Calculated properties

r2SCAN run on CoIrB2 in Pmc21 finished: E_form = -0.17 eV atom⁻¹
r2SCAN+rVV10 run on chalcopyrite MgSiAs2 finished: E_form = -0.41 eV atom⁻¹
r2SCAN+U run on rhombohedral LaFeO3 finished: E_form = -2.84 eV atom⁻¹ [expt.: LaFeO3 (Pnma): formation enthalpy = -1351 kJ/mol (compiled experimental thermochemistry)]
r2SCAN+rVV10 run on Li4(CN2)S in P4/mmm finished: E_form = -1.03 eV atom⁻¹